Calculated properties

PBE predicts that trigonal Pb6S5Se (P-3m1) (remark: doubtful) has an average electron effective mass of 0.15 m₀.
PBE0 predicts that trigonal Sc2Ge2Se5 (P-3m1) has a calculated minimum direct band gap of 1.919 eV.
rev-vdW-DF2 gives TaW3S8 (Pmm2) (-3% biaxial strain in the (010) plane) a D(E) averaged from about 0.4 eV below to about 0.4 eV above EF of 0.293 states/eV per atom, an E_strain of 31.45 meV per atom and an avg. in-plane stress (+ = tension) of -9.493 GPa.
HSE06@PBE gives zinc-blende GaP (F-43m) a calculated minimum direct band gap of 2.429 eV. In the lab, GaP (F-43m) shows a smallest direct gap of 2.8 eV.
WC predicts that c-hafnium oxide (at a pressure of 4 GPa) has a calculated minimum direct band gap of 3.719 eV. In experiments on HfO2 (phase not stated) at ambient pressure, the smallest direct gap is 5.9 eV.
LDA predicts that orthorhombic ZnScAlO4 (Imma) has a reciprocal of the direction-averaged inverse hole effective mass of 1.003 m₀.
r2SCAN predicts that rock salt strontium oxide (Fm-3m) has a volume per atom of 17.3 Å³ per atom. In the lab, SrO (Fm-3m) shows a volume of 17.19 Å³/atom (298 K, diffraction).
rev-vdW-DF2 gives Nb2SSe2Te (P3m1) (on the lattice of Mo2SSe2Te) a D(E) averaged from about 0.2 eV below to about 0.2 eV above EF of 1.222 states/eV per atom.
PBEsol gives trigonal AlNbC2 (P3m1) a D(E) averaged from about 0.4 eV below to about 0.4 eV above EF of 0.167 states/eV per atom.
HSEsol predicts that PbFCl-type BaFI (-0.75% axial strain in the [110] direction) has a calculated minimum direct band gap of 5.005 eV.
revTPSS gives orthorhombic PtPdGe2 (Pmc21) (remark: doubtful: it includes the strain energy of another functional's geometry) an enthalpy of formation of -0.51 eV per atom.
HSE06@PBE gives monoclinic NaLiAl2O4 (C2/m) a calculated minimum direct band gap of 7.454 eV.
PBE+D3(BJ) predicts that cubic CsPbF3 (Pm-3m) (+1% uniaxial strain along [111]) has a volume per atom of 23.5 Å³ per atom. As measured, unstrained CsPbF3 (Pm-3m) has a volume of 21.77 Å³/atom (diffraction).
r2SCAN gives trigonal Si6GeC5 (P31m) (-3% axial strain in the [11-20] direction) a reciprocal of the direction-averaged inverse hole effective mass of 0.527 m₀ and a σ_uniaxial (tensile > 0) of -12.54 GPa.
SevenNet-l3i5 (machine-learned potential) gives 21R-SiC (R3m) (+1.5% uniaxial strain along [1-100]) an E_strain of 2.385 meV per atom and a σ_uniaxial (tensile > 0) of 4.889 GPa.
r2SCAN gives AlB2-type HfB2 (P6/mmm) (-3% uniaxial strain along [0001]) (remark: without LO-TO splitting) a highest-frequency Γ mode without LO–TO splitting of 785 cm-1.
PBEsol gives trigonal BaSiCO (P3m1) a volume per atom of 18.6 Å³ per atom.
TPSS gives IrRhCo2 (Cm) (-2% uniaxial strain along [010]) a net magnetic moment μ of 0.68 μ_B/atom.
r2SCAN gives orthorhombic tungsten trioxide (WO3) (Cmcm) (remark: without LO-TO splitting) a highest-frequency Γ mode without LO–TO splitting of 1008 cm-1.
PBEsol predicts that ThBi2 (P4/nmm) has an incompressibility of 72 GPa.
PBEsol predicts that monoclinic NaLiV2O6 (C2/c) (-1% biaxial strain parallel to (001)) has a volume per atom of 13.3 Å³ per atom. In experiments on unstrained NaLiV2O6 (C2/c), the volume is 13.27 Å³/atom (diffraction).
PBEsol predicts that NbSn2S6 (P-3m1) has a D(E) averaged from about 0.2 eV below to about 0.2 eV above EF of 0.260 states/eV per atom.
PET-MAD-S 1.6+D3(BJ) (machine-learned potential) gives trigonal CdZn3S3Se (P3m1) (remark: without LO-TO splitting) a highest-frequency Γ mode without LO–TO splitting of 345 cm-1.
rSCAN predicts that cubic iron (Fe) (Im-3m) (nonmagnetic calculation) has a D(E) averaged from about 0.4 eV below to about 0.4 eV above EF of 2.678 states/eV per atom.